{"compound": "IrNi3Si2", "space_group": "P-3m1, #164", "method": "SevenNet-0 (machine-learned potential)", "mean atomic volume [Å3/atom]": 11.7}
{"compound": "silver arsenide", "space_group": "Pmm2, #25", "system": "+2% (001) biaxial strain", "method": "r²SCAN", "mean atomic volume [Å3/atom]": 18.1}
{"compound": "rock-salt lithium bromide", "space_group": "Fm-3m, #225", "method": "r2SCAN+SOC", "mean atomic volume [Å3/atom]": 20.5, "expt.": "volume 20.81 Å³/atom (diffraction)"}
{"compound": "Cs4Si3Se3", "space_group": "Fmm2, #42", "system": "in the Cs4Si3Te3 lattice", "method": "r²SCAN", "mean NN distance [angstrom]": 2.926, "mean first-shell distance at the Se site [angstrom]": 2.489}
{"compound": "TiSSe", "system": "2D form, in-plane uniaxial ε = +1.5%, ⊥ shortest lattice translation", "method": "GGA-PBEsol", "density of states within about 0.2 eV of the Fermi energy [states/eV per atom]": 0.251, "elastic strain energy [meV per atom]": 1.082, "uniaxial membrane stress (negative in compression) [N/m]": 0.914}
{"compound": "TiCo", "space_group": "Pm-3m", "system": "-1.5% biaxial strain in the (001) plane", "method": "MEAM (force field)", "elastic strain energy [meV per atom]": 5.534, "mean in-plane stress (negative in compression) [GPa]": -4.644}
{"compound": "alpha-NaH2N", "space_group": "Fddd, #70", "system": "+3% strain applied along the [001] axis", "method": "GGA-PBEsol", "remark": "doubtful", "harmonic mean of the directional hole effective masses [m0]": 2.812}
{"compound": "GeSiO4", "space_group": "P21/c", "method": "rigid-ion Morse (force field)", "mean atomic volume [Å3/atom]": 8.9}
{"compound": "FePt4Ni3", "space_group": "P4mm, #99", "method": "r²SCAN", "net magnetic moment μ [μB/atom]": 0.88}
{"compound": "8H-zinc sulphide", "system": "+1.2% (0001) biaxial strain", "method": "HSE06@PBE", "calculated energy band gap [eV]": 3.19, "expt.": "unstrained ZnS (8H, P63mc): band gap 3.83 eV"}
{"compound": "FeCoNi2", "space_group": "F-43m", "method": "EAM (force field)", "mean atomic volume [Å3/atom]": 11.3}
{"compound": "Pb7S5Te2", "space_group": "C2/m", "method": "GGA-PBEsol", "minimum first-shell coordination distance d_min of S [angstrom]": 2.916, "longest center-to-vertex distance in the S coordination polyhedron [angstrom]": 3.076}
{"compound": "tin carbide", "space_group": "P6_3mc, #186", "method": "GW (G0W0 from PBEsol)", "calculated direct gap E_g,dir [eV]": 1.410}
{"compound": "tungsten carbide", "space_group": "P6_3mc, #186", "method": "r²SCAN", "mean atomic volume [Å3/atom]": 12.5, "expt.": "WC (P-6m2): volume 10.32 Å³/atom (diffraction)"}
{"compound": "SnSrHfTiO6", "space_group": "Pmm2, #25", "method": "GGA-PBEsol", "ρ_calc [g/cc]": 6.652, "mean NN distance [angstrom]": 2.028, "lattice constant a [angstrom]": 5.595, "b [angstrom]": 5.610, "mean Sn-site bond distance (CN = 12) [angstrom]": 2.848}
{"compound": "Mo4SSe7", "space_group": "P3m1", "system": "-2% biaxial strain in the (0001) plane", "method": "rev-vdW-DF2", "harmonic mean of the directional hole effective masses [m0]": 1.613, "elastic strain energy [meV per atom]": 11.85, "mean in-plane stress (negative in compression) [GPa]": -4.724}
{"compound": "bismuth(III) selenide", "system": "2D form", "method": "HSEsol", "calculated energy band gap [eV]": 1.37}
{"compound": "ordered InAs0.75P0.25", "space_group": "P-43m, #215", "method": "r²SCAN", "G_Hill [GPa]": 30.17, "Young's modulus (Voigt–Reuss–Hill average) [GPa]": 77.58, "elastic stiffness coefficient c11 [GPa]": 86.83, "elastic stiffness coefficient c12 [GPa]": 47.22, "elastic stiffness coefficient c44 [GPa]": 39.99}
{"compound": "SnC3", "space_group": "P-4m2, #115", "method": "PET-OMAD-S (machine-learned potential)", "mean atomic volume [Å3/atom]": 10.2}
{"compound": "Si7Ge3Sn4", "space_group": "R3m", "system": "+3% biaxial strain in the (10-10) plane", "method": "GGA-PBE", "density of states within about 0.4 eV of the Fermi energy [states/eV per atom]": 0.146}
{"compound": "CaAgGaSb2", "space_group": "P3m1, #156", "system": "under biaxial strain of +1% in the (10-10) plane, other dimensions fixed", "method": "GGA-PBEsol", "mean NN distance [angstrom]": 2.808, "minimum first-shell coordination distance d_min of Ga [angstrom]": 2.691, "longest center-to-vertex distance in the Ga coordination polyhedron [angstrom]": 2.823}
{"compound": "CsNaTe", "space_group": "P4/nmm, #129", "method": "PET-OMAD-S (machine-learned potential)", "mean atomic volume [Å3/atom]": 39.0}
{"compound": "Ti3VSi2Ge2", "space_group": "Pmmm, #47", "method": "GGA-PBE", "lowest q = 0 optical phonon frequency ν_opt (minus sign if imaginary) [cm-1]": 46.88}
{"compound": "Mg2ZrSnO6", "space_group": "Fm-3m, #225", "method": "GGA-PBEsol", "mean atomic volume [Å3/atom]": 13.1}